r2SCAN gives LiMg2Ag2 [I4/mmm] a volume of 17.9 Å³/atom. r2SCAN predicts that Sr3TeO4I2 [Amm2] has a volume of 23.3 Å³/atom. HSEsol predicts that monoclinic HgCu2GeTe2Se2 [C2] has a volume of 25.1 Å³/atom. r2SCAN predicts that monoclinic Sn3Au2Ca [C2/m] has a volume of 24.4 Å³/atom. r2SCAN+D4 gives Sb3AsTe6 [P21/m] a volume of 34.0 Å³/atom. r2SCAN predicts that cubic Al4Cu3 [Ia-3d] has a volume of 14.1 Å³/atom. r2SCAN+rVV10 predicts that La-123 (Cu3LaBa2O7) has a volume of 13.6 Å³/atom. r2SCAN gives orthorhombic In2NbTi3 [Cmmm] a volume of 18.4 Å³/atom. r2SCAN gives monoclinic Hf6N5H [C2/m] (without spin polarization) a volume of 11.6 Å³/atom. r2SCAN+rVV10 gives monoclinic Mn3P2O8 [P21/c] a volume of 12.0 Å³/atom. As measured, it has a volume of 12.00 Å³/atom (diffraction). r2SCAN gives triclinic CdAg2SiO4 [P1] (without spin polarization) a volume of 13.5 Å³/atom. r2SCAN predicts that half-Heusler BiNiSc has a volume of 20.0 Å³/atom. r2SCAN predicts that tetragonal InAuSe2 [I-42m] has a volume of 28.9 Å³/atom. r2SCAN predicts that cubic Ga15Cu32Sc16Ge [Im-3m] has a volume of 14.4 Å³/atom. r2SCAN predicts that Y3GaSi3 [Cmcm] has a volume of 20.8 Å³/atom. r2SCAN gives tetragonal In2Cu4Sr [I4/mcm] a volume of 18.5 Å³/atom. r2SCAN+rVV10 predicts that monoclinic BeHg2Te3 [Cc] has a volume of 29.9 Å³/atom. r2SCAN gives kesterite-type SnCdCu2S4 a volume of 21.2 Å³/atom. r2SCAN gives chalcopyrite ZnSiP2 [I-42d] a volume of 18.9 Å³/atom. r2SCAN gives tetragonal AgBa2Te4 [P-4m2] a volume of 34.8 Å³/atom. r2SCAN predicts that HfTiZnN [Cmcm] has a volume of 13.7 Å³/atom. HSE06 predicts that orthorhombic AlInN2 [Pna21] has a volume of 12.6 Å³/atom. optB86b-vdW predicts that monoclinic GeSiSe3 [P21/c] has a volume of 25.4 Å³/atom. HSE06 predicts that rhombohedral ZnDyPO [R-3m] has a volume of 16.5 Å³/atom.